Computed values

When C15 HfCo2 in Fd-3m is calculated with PBE+D3, the unit-cell parameter a is 6.808 Å. As measured, it has a = 6.918 Å (C15 Cu2Mg type). When Sm2O3 in C2/m is calculated with revPBE, the formation enthalpy is -3.23 eV/atom. As measured, it has a formation enthalpy of -437.9 kcal/mol (monoclinic, 298 K). When scacchite (MnCl2) in R-3m is calculated with GGA-PBEsol, the m_spin(Mn) is 4.28 μ_B. We ran r2SCAN0 on CoF2 in P42/mnm and found that its isotropic shear modulus is 32.3 GPa, its effective isotropic Young modulus Y is 89.0 GPa, its ν (polycrystalline) is 0.377, its C11 is 128 GPa, its C12 is 119 GPa and its C13 is 97.0 GPa. In the lab, it shows a shear modulus of 39.2 GPa (single crystal, Voigt-Reuss-Hill average of measured single-crystal constants) and a Poisson's ratio of 0.347 (rutile, 298 K, Hill average from single-crystal elastic constants, ultrasonic pulse). We ran revPBE on Fe2BP3O12 in P63/m and found that its formation enthalpy is -1.83 eV/atom. When LiGdF4 in I41/a is calculated with HSE06+D3, the m_spin(Gd) is 6.87 μ_B. We ran r²SCAN on natisite-type Li2TiGeO5 (remark: on the structure from r²SCAN) and found that its high-frequency relative permittivity is 3.50. We ran LAK on CdI2-type VCl2 and found that its formation enthalpy is -1.89 eV/atom. In experiments on it, the formation enthalpy is -452 kJ/mol (298 K).